Computed values

Crystal, Space group, System, Theory, Remark, Result, experiment
W3MoSe7Te, "P3m1, #156", uniaxial strain ε = +3% along [1-100], rev-vdW-DF2, -, unit cell dimension a 3.402 Å; c-axis lattice parameter 26.31 Å; density 8.511 g/cm^3; average nearest-neighbour interatomic distance 2.562 Å; shortest Se–X distance (X in the first shell) 2.542 Å; longest Se bond length in the first coordination shell 2.574 Å, -
Pb5Sn2S5Se2, "R3m, #160", "(10-10) biaxial strain, ε = -1.5%", PBE, -, c-axis lattice parameter 71.94 Å; density 7.033 g/cm^3; average nearest-neighbour interatomic distance 2.959 Å; shortest S–X distance (X in the first shell) 2.880 Å; longest S bond length in the first coordination shell 3.028 Å; ε_⊥ (normal to the (10-10) plane) 1.308 %, -
MgGeZn2O4, P-42m, -, PBEsol, doubtful: it includes the strain energy of another functional's geometry, formation energy from the elements -1.57 eV atom⁻¹, -
ZrMoPd6, "Pmm2, #25", -, PBE, -, atomic volume 15.8 Å3/atom, -
Ni4AgCuIn2, Pm, -, PET-OMat-S (machine-learned potential), -, min. optical phonon freq. at Γ (imag. as negative) 56.12 cm-1, -
FeSi-type RuGe, -, "(111) biaxial strain, ε = +2%", PBE, -, atomic volume 15.0 Å3/atom, -
zinc-blende ZnSe, F-43m, -, PBE, -, atomic volume 23.5 Å3/atom, volume 22.76 Å³/atom (diffraction)
GaSb, -, 2D form, PBE, without LO-TO splitting, highest phonon wavenumber at q = 0 (without LO–TO splitting) 246 cm-1, -